Computed values

K3LaF6 (P-3m1) by r2SCAN → volume 18.5 Å3/atom
Ba3La2Sb2Se3 (R3m) by r²SCAN+rVV10 → volume 35.7 Å3/atom
antimony pentoxide (Sb2O5) (C2/c), without spin polarization by r²SCAN+U → volume 11.5 Å3/atom; vs lab value: Sb2O5 (C2/c): volume 11.37 Å³/atom (diffraction)
VMo3N4 (P63mc) by PBE → volume 9.8 Å3/atom
Rb2PdAs2 (Cmcm) by HSEsol → volume 30.0 Å3/atom
Cs3CrO4F (I4/mcm) by r2SCAN → volume 21.9 Å3/atom
BaMg2P2 (P-3m1) by LAK → volume 25.4 Å3/atom
Na3TiF8 (Cmcm) by r2SCAN → volume 13.3 Å3/atom
lithium boron nitride (Li3BN2) (R-3m) by r2SCAN → volume 9.1 Å3/atom; vs lab value: Li3BN2 (P42/mnm): volume 9.45 Å³/atom (diffraction)
Mg2P3O6F7 (R32) by PBE → volume 24.4 Å3/atom
LuCo4In (F-43m) by r2SCAN → volume 14.4 Å3/atom
RbTlCl2 (Fm-3m) by r²SCAN+rVV10 → volume 28.3 Å3/atom